Calculated properties

We ran rev-vdW-DF2 on the neutral germanium vacancy (VGe) in germanium(IV) oxide (P43212) (24-atom cell, O-rich) (remark: doubtful: it includes the strain energy of another functional's geometry) and found that its energy of formation is 6.13 eV.
When YTaMoW3 (R3m) is calculated with DFT (PBE), the computed bandgap is 0.00 eV.
We ran DFT (PBEsol) on the (001) face of pyrite palladium diselenide (9.3 Å film) (remark: doubtful) and found that its electronic density of states near the Fermi level (within about 0.2 eV) is 0.476 states/eV per atom.
In the lab, SrSi6N8 (Imm2) shows a band gap of 3.6 eV (powder, diffuse reflectance edge). When SrSi6N8 (Imm2) is calculated with MS2, the computed widest gap in the density of states around EF is 3.462 eV and the computed energy separation between the highest filled and lowest empty states is 3.462 eV.
We ran rev-vdW-DF2 on a sheet of GeSb2STe3 (R3m) (2 layers) (remark: doubtful) and found that its ionization energy is 4.88 eV.
We ran DFT (PBEsol) on the (001) face of wolframite-type scandium orthotantalate (5.1 Å film) and found that its ionization energy is 6.86 eV.
We ran PBE+D3(BJ) on phosphorus substituting for selenium (PSe) (site 1 of 3) in Hf2ZrSe6 (P-3m1) (1 in 24) and found that its lattice parameter a is 3.723 Å, its c-axis length is 17.97 Å, its mean dopant–neighbour distance over the 3 closest atoms is 2.549 Å and its per-atom volume change ΔV/V0 is -1.545 %.
We ran DFT (PBEsol) on the (110) face of VTiTaC3 (I4mm) (6.5 Å film) and found that its work function φ is 3.79 eV.
As measured, SrB2SnO6 (R-3) has a = 4.941, c = 16.768 Å (diffraction). When dolomite-type SrB2SnO6 (R-3) is calculated with r2SCAN meta-GGA, the lattice parameter a is 4.951 Å and the c-axis length is 16.85 Å.
Measurements on SiO2 (P3221) find a formation enthalpy of -910.94 kJ/mol (alpha quartz). We ran PW91 on alpha-quartz silicon(IV) oxide (remark: doubtful: it includes the strain energy of another functional's geometry) and found that its E_form is -2.64 eV/atom.
Experimentally, CuO (C2/c) has a work function of 5.34 eV (photoemission). When the (101) face of copper monoxide (P42/mmc) (5.0 Å film) is calculated with BLYP, the work function φ is 5.47 eV.
We ran DFT (PBE) on iodine substituting for tellurium (ITe) in zinc telluride (I-4m2) (under -1.2% of biaxial strain in the (001) plane, 12.5% I) and found that its lattice parameter a is 4.318 Å, its c-axis length is 6.442 Å, its mean dopant–neighbour distance over the 4 closest atoms is 2.875 Å and its per-atom volume change ΔV/V0 is 2.944 %.
When the (111) surface of cubic Ag2O (Pn-3m) (11.1 Å film) is calculated with DFT (PBE), the surface energy per unit area is 0.48 J m-2.
When the neutral oxygen vacancy (VO) (site 2 of 5) in In2GeSiO7 (Cm) (33-atom cell, from the pure elements) is calculated with DFT (PBEsol), the energy of formation is 3.44 eV.
When the neutral tellurium vacancy (VTe) (site 1 of 6) in MgZn2Te3 (Cm) (36-atom cell, from the pure elements) is calculated with r2SCAN meta-GGA, the energy of formation is 3.49 eV.
We ran DFT (PBEsol) on GeSi3C3Sn (Pmm2) and found that its cell volume per atom is 13.8 Å^3/atom.
We ran DFT (PBE) on a neutral P vacancy (site 1 of 3) in Ga6P5As (Pmm2) (24-atom cell, from the pure elements) and found that its energy of formation is 3.12 eV.
We ran revPBE on the (100) face of marcasite-type ruthenium diantimonide (6.0 Å film) (remark: doubtful: it includes the strain energy of another functional's geometry) and found that its surface energy per unit area is 1.47 J m-2.
We ran PET-OMat-S (machine-learned potential) on CoNiAl2 (Pmma) and found that its cell volume per atom is 11.8 Å^3/atom.
We ran HSE06@PBE on the (010) face of CaPbF4 (P21/m) (7.5 Å film) and found that its ionization energy is 7.72 eV.
We ran DFT (PBE) on the (100) face of MgTaNbO6 (P-421m) (9.5 Å film) and found that its E_vac − E_CBM is 4.93 eV.
When a two-dimensional (2D) nanosheet of GST-124 (R3m) (2 layers) is calculated with vdW-DF2 (remark: doubtful: the gap is so narrow that the bands may be crossed or inverted), the computed minimum direct energy gap is 0.059 eV.
We ran DFT-LDA on the (100) face of YNi2Si2 (I4/mmm) (4.0 Å film) and found that its electronic density of states near the Fermi level (within about 0.2 eV) is 0.776 states/eV per atom.
When a thin film exposing the (100) face of ordered W0.5Mo0.5Si2 (about 8 Å thick ({001} on the underlying tetragonal axes)) is calculated with DFT (PBE), the computed bandgap is 0.00 eV.
We ran vdW-DF-cx on the (001) face of Al4GeO8 (C2/m) (15.1 Å film) and found that its E_vac − E_CBM is 4.78 eV.
When a two-dimensional (2D) nanosheet of Sn2Ge2H (with F for the outermost H) is calculated with r²SCAN+rVV10, the ionization energy is 7.49 eV.
As measured, CuInSe2 (I-42d) has a band gap of 1.05 eV (chalcopyrite). When chalcopyrite CuInSe2 (I-42d) is calculated with HSE06 hybrid DFT, the computed bandgap is 0.77 eV.
When Zn4S3Te (Amm2) is calculated with DFT (PBE), the cell volume per atom is 22.4 Å^3/atom.
When HfMoWTiO8 (Pmmm) is calculated with DFT (PBEsol) (remark: doubtful: it includes the strain energy of another functional's geometry), the enthalpy of mixing ΔH_mix from the Pmmm end members HfW2TiO8 and HfMo2TiO8 is -3.418 meV per atom.
When the (11-20) face of AlBN2 (P3m1) (7.1 Å film) is calculated with PBEsol+D3(BJ), the E_vac − E_CBM is 2.47 eV.
When CsPbICl2 (P4/mmm) is calculated with PET-OMAD-S (machine-learned potential), the E_form is -1.39 eV/atom.
When a two-dimensional (2D) nanosheet of antimony(III) bromide (C2/m) (1 layer) is calculated with HSE06@PBE, the E_vac − E_CBM is 3.94 eV.